{"compound": "SrPd₃Pt₂", "space_group": "Cmmm, No. 65", "method": "MACE-MPA-0 (machine-learned potential)", "volume per atom [Å³ per atom]": 19.1}
{"compound": "lithium bismuthate", "space_group": "R3̄, No. 148", "method": "DFT-LDA", "volume per atom [Å³ per atom]": 12.0}
{"compound": "VMoAs₂", "space_group": "P3̄m1, No. 164", "method": "PET-OMat-S (machine-learned potential)", "volume per atom [Å³ per atom]": 15.8}
{"compound": "In₂PSb", "space_group": "P3m1, No. 156", "method": "PET-OMAD-S (machine-learned potential)", "volume per atom [Å³ per atom]": 29.8}
{"compound": "wurtzite gallium(III) phosphide", "method": "DFT-LDA", "volume per atom [Å³ per atom]": 20.1, "measured": "GaP (F-43m): volume = 20.24 Å³/atom (diffraction)"}
{"compound": "Al₂InGa₃P₆", "space_group": "Cm, No. 8", "method": "GFN1-xTB (tight binding)", "volume per atom [Å³ per atom]": 23.3}
{"compound": "Zn4TeSSe2", "space_group": "Cm", "method": "DFT (PBEsol)", "volume per atom [Å³ per atom]": 22.9}
{"compound": "TaMoS₄", "space_group": "Cm, No. 8", "method": "PBE+D3(BJ)", "volume per atom [Å³ per atom]": 17.8}
{"compound": "clausthalite (lead(II) selenide)", "method": "DFT (PBEsol)", "volume per atom [Å³ per atom]": 28.3, "measured": "volume = 28.71 Å³/atom (diffraction)"}
{"compound": "Ca₃Au₃PSb₂", "space_group": "P6̄, No. 174", "method": "DFT (PBEsol)", "volume per atom [Å³ per atom]": 21.9}
{"compound": "KAuS", "space_group": "Cmcm, No. 63", "method": "WC", "volume per atom [Å³ per atom]": 26.4, "measured": "volume = 26.89 Å³/atom (diffraction)"}
{"compound": "CdMgTe2", "space_group": "P3m1", "method": "DFT (PBE)", "volume per atom [Å³ per atom]": 35.4}